Computed values

crystal & space group & case & method & remark & result & experiment \\
\hline
zinc-blende LaN & - & - & DFT-r2SCAN & - & cell volume per atom 22 Å3/atom & LaN (Fm-3m): volume 18.62 Å³/atom (diffraction) \\
Ga2AlPSb2 & P3m1 & +1% biaxial strain in the (10-10) plane & DFT-r2SCAN & - & c 10.41 Å; mass density 4.605 g/cm^3; nearest-neighbor distance averaged over all atoms 2.517 Å; smallest first-neighbour distance of gallium 2.373 Å; maximum first-shell Ga–neighbour separation r$_{max}$ 2.676 Å; lattice strain perpendicular to the (10$\bar{1}$0) planes -0.603 % & - \\
La2RuZn3 & R-3m & - & SevenNet-0 (machine-learned potential) & doubtful: it relaxed to a cell whose proportions differ from the given one's by over 8%; without LO-TO splitting & ω$_{max}$(Γ) 192 cm^-1 & - \\
BaSr$_2$Ca$_2$Te$_5$ & C2/m & - & DFT-HSE06 & doubtful: it includes the strain energy of another functional's geometry & mixing enthalpy with respect to C2/m BaCa$_4$Te$_5$ and C2/m BaSr$_4$Te$_5$ 6.338 meV atom⁻¹ & - \\
LN-type ZnSnO$_3$ & - & +2.25% uniaxial strain along [0001] & DFT-PBEsol & - & lowest Γ-point phonon frequency excluding acoustic modes (imaginary reported as negative) 103.6 cm^-1 & - \\
SrMn$_2$Sb$_2$ & P$\bar{3}$m1 & -1% biaxial strain in the (0001) plane & SevenNet-l3i5 (machine-learned potential) & not the ground state & cell volume per atom 28 Å3/atom & - \\
Ta2NiAl3 & P63/mmc & - & DFT-PBEsol & - & lowest Γ-point phonon frequency excluding acoustic modes (imaginary reported as negative) 113.0 cm^-1; phonon-limited in-plane resistivity ρ$_{ab}$ at 300 K 31.94 μΩ-cm; ρ$_{ph}$(300 K) along c 8.736 μΩ-cm; electron-phonon interaction constant lambda 0.130; mean free path l$_e$ of conduction electrons at 300 K 14.83 nm & - \\
ScPdCuSn & F-43m & - & DFT-PBEsol & - & E$_f$ -0.7 eV atom⁻¹ & - \\
MoWAu$_{10}$ & C2/m & - & HISS & - & net magnetic moment μ 0.1 Bohr magnetons per atom & - \\
MoCu$_2$Al & P6$_3$/mmc & - & r2SCAN+D3(BJ)-ATM & - & net magnetic moment μ 0.3 Bohr magnetons per atom & - \\
GaSnSe$_3$ & P$\bar{3}$1m & - & rVV10 & - & D(E) averaged from about 0.2 eV below to about 0.2 eV above E$_F$ 0.107 states/eV per atom & - \\
gamma-TiCu & P4/nmm & +1.2% biaxial strain in the (100) plane & PET-OMAD-S (machine-learned potential) & - & ΔE vs. the undeformed cell 1.960 meV atom⁻¹; mean biaxial stress (tension positive) 1.797 GPa & - \\
PdFeOTe & P4/nmm & -1% uniaxial strain along [110] & DFT-HSE06 & doubtful: it relaxed to a cell whose proportions differ from the given one's by over 8% & net magnetic moment μ 1.1 Bohr magnetons per atom & - \\
K$_2$BaTa$_2$O$_7$ & I4/mmm & at 16 GPa & DFT-PBEsol & - & lowest Γ-point phonon frequency excluding acoustic modes (imaginary reported as negative) 73.34 cm^-1 & - \\
K$_3$Lu$_3$Se$_4$S$_2$ & C2/m & - & PET-MAD-S 1.6 (machine-learned potential) & - & E$_f$ -2.0 eV atom⁻¹ & - \\
RbK2LaBr6 & #146 & - & DFT-r2SCAN & - & cell volume per atom 42 Å3/atom & - \\
Mg4ZnO5 & I4/m & +1.5% biaxial strain in the (100) plane & HSE06+BSE & - & n(589 nm) with excitonic effects 1.895 & - \\
Pb$_3$Sn$_2$SeTe$_4$ & I4mm & +2.4% uniaxial strain along [100], other dimensions held & DFT-PBEsol & - & lowest Γ-point phonon frequency excluding acoustic modes (imaginary reported as negative) -41.52 cm^-1 & - \\
Ca$_3$CoC$_4$ & C2/m & - & DFT-r2SCAN & - & smallest first-neighbour distance of cobalt 1.800 Å; maximum first-shell Co–neighbour separation r$_{max}$ 1.800 Å & - \\
Cd$_2$Hg$_3$STe$_4$ & Cm & -1.6% uniaxial strain along [010] & DFT (LDA) & - & calculated band gap 0.0 eV & - \\
MgTa$_2$C & R3m & - & rSCAN & doubtful: it includes the strain energy of another functional's geometry & E$_f$ -0.4 eV atom⁻¹ & - \\
Hg2Cd3S4Se & R3m & +1% biaxial strain in the (0001) plane & DFT-r2SCAN & - & cell volume per atom 27 Å3/atom & - \\
K$_4$AuICl$_2$ & P2/m & - & DFT-PBEsol & - & static dielectric constant ε$_0$ 6 & - \\
M-type LuTaO$_4$ & - & -1.6% biaxial strain in the (001) plane & DFT-r2SCAN & without LO-TO splitting & ω$_{max}$(Γ) 838 cm^-1 & - \\